DFT results

tetragonal NaCrN2 (I-42d); PBE; magnetic moment: 0.24 μB per atom
K2MnPI (Ima2), spins alternating (110) planes; HSE06; magnetic moment: 0.00 μB per atom
D03 Mn3Si; PBE (remark: doubtful); magnetic moment: 0.27 μB per atom
tetragonal MnFeNi6 (P4/mmm); SCAN; magnetic moment: 1.35 μB per atom
cubic ReFe2Si (Fm-3m); WC; magnetic moment: 0.65 μB per atom
trigonal RhCo (P-3m1), +1% [11-20] uniaxial strain, lateral dimensions fixed; PBE; magnetic moment: 0.00 μB per atom
monoclinic TiVSn2S8 (C2/m); PBEsol; magnetic moment: 0.10 μB per atom
C15 LuFe2, alternating spin-up and spin-down (001) planes; PBE; magnetic moment: 0.00 μB per atom; vs expt.: LuFe2 (Fd-3m): saturation moment per atom = 0.99 μB (4.2 K, saturation magnetization)
orthorhombic Nb2Co2CuAg (Pmma), applied [100]–[010] shear of +1.5%; r2SCAN+rVV10; magnetic moment: 0.67 μB per atom
monoclinic FeCoNi (P2/m); revTPSS; magnetic moment: 1.69 μB per atom; vs expt.: Fe0.3333Co0.3333Ni0.3333 (alloy, Fm-3m): saturation moment per atom = 1.7 μB (5 K, SQUID magnetometry)
orthorhombic La2CoO4 (Cmce), relaxed from Cmce; PBEsol; magnetic moment: 0.23 μB per atom
tetragonal Fe6GeSi (P4/mmm), (001) in-plane biaxial strain of +2%, no out-of-plane cell relaxation; PBEsol; magnetic moment: 1.57 μB per atom
orthorhombic EuAg3Au2 (Cmmm); LDA (VWN); magnetic moment: 1.17 μB per atom
rhombohedral CrTiSiN (R3m); PBEsol; magnetic moment: 0.17 μB per atom
MnBi2Te4 (R-3m), +4.5% uniaxial strain along [11-20], other dimensions held; PBE+D3(BJ) (remark: not the ground state); magnetic moment: 0.71 μB per atom
RuCo (R-3m); vdW-DF (remark: not the ground state); magnetic moment: 0.44 μB per atom
monoclinic NbTi3O8 (C2/m); revPBE; magnetic moment: 0.00 μB per atom
tetragonal Pb3Mn2O7 (I4/mmm); r²SCAN; magnetic moment: 0.51 μB per atom
orthorhombic AgCu3V4O12 (Immm); PBE+U; magnetic moment: 0.00 μB per atom
tetragonal NbCo2Pt (P4/mmm), in the NbCo2Ni lattice; r²SCAN; magnetic moment: 0.22 μB per atom
orthorhombic V5CrO9F3 (Amm2); r²SCAN; magnetic moment: 0.56 μB per atom
cubic CrSe2 (Pa-3); r2SCAN+rVV10; magnetic moment: 0.72 μB per atom
Gd2SiMoO8 (I-4), -1.5% biaxial strain in the (001) plane; PBEsol; magnetic moment: 1.17 μB per atom
monoclinic CuNiSi2O6 (C2/c); PBE+U; magnetic moment: 0.30 μB per atom
orthorhombic Sr2Mn2O5 (Pbam), +1.5% equibiaxial strain in (010); PBE+U (remark: not the ground state); magnetic moment: 0.89 μB per atom
hexagonal Fe2Ge; PBEsol; magnetic moment: 1.15 μB per atom
rhombohedral Fe2Co4InSi (R-3m), +2% equibiaxial strain in (0001); PBE; magnetic moment: 1.37 μB per atom
rhombohedral Pb2ZrRuO6 (R3m), at 8 gigapascals; PBEsol; magnetic moment: 0.20 μB per atom
monoclinic Bi2RuFeO6 (C2/m); AM05; magnetic moment: 0.48 μB per atom
Mn2CoNi (P4/mmm), +2.4% shear strain between [100] and [001]; PBEsol; magnetic moment: 2.16 μB per atom
tetragonal FeCoPtNi (P4mm); r²SCAN; magnetic moment: 1.49 μB per atom; vs expt.: Fe0.25Co0.25Ni0.25Pt0.25 (alloy, Fm-3m): saturation moment per atom = 1.464 μB (magnetization isotherm at 50 K)
orthorhombic Co2PtPd (Cmmm); PBEsol; magnetic moment: 1.16 μB per atom